Calculated properties

1. θ-CuAl₂: TM mean atomic volume 14.2 Å^3/atom [experiment: volume 14.96 Å³/atom (diffraction)]
2. orthorhombic VSi₂ [Fddd, no. 70]: r²SCAN mean atomic volume 12.5 Å^3/atom [experiment: VSi2 (P6422): volume 12.82 Å³/atom (diffraction)]
3. monoclinic Sc₂SrTe₄ [P2/m, no. 10]: SevenNet-0 (machine-learned potential) mean atomic volume 34.3 Å^3/atom
4. tetragonal MgCaSe₂ [P4/mmm, no. 123], (100)-plane biaxial strain: -1.5%: PBEsol+D3 mean atomic volume 22.1 Å^3/atom
5. cubic Lu₂BaS₄ [Fd-3m, no. 227]: r²SCAN mean atomic volume 28.6 Å^3/atom [experiment: Lu2BaS4 (Pnma): volume 24.44 Å³/atom (293 K, diffraction)]
6. tetragonal InAuPd₂ [P4/mmm, no. 123]: r²SCAN mean atomic volume 16.6 Å^3/atom
7. tetragonal AgSrSi₃ [I4mm, no. 107], (110)-plane biaxial strain: +1.2%: PBEsol+D3(BJ) mean atomic volume 18.7 Å^3/atom
8. tetragonal Al₄CuIr₂Mo [P4mm, no. 99]: r²SCAN mean atomic volume 13.7 Å^3/atom
9. gamma-TiAl [P4/mmm]: r²SCAN mean atomic volume 16.1 Å^3/atom
10. 1T-SnSe₂ [P-3m1, no. 164]: r2SCAN+D3(BJ) mean atomic volume 26.3 Å^3/atom [experiment: volume 25.64 Å³/atom (diffraction)]
11. tetragonal Cs₂Rb₂OBr₂ [I4/mmm, no. 139]: vdW-DF2 mean atomic volume 43.4 Å^3/atom
12. tetragonal Mo₂W₅Ta [I4/mmm, no. 139]: AM05 mean atomic volume 15.8 Å^3/atom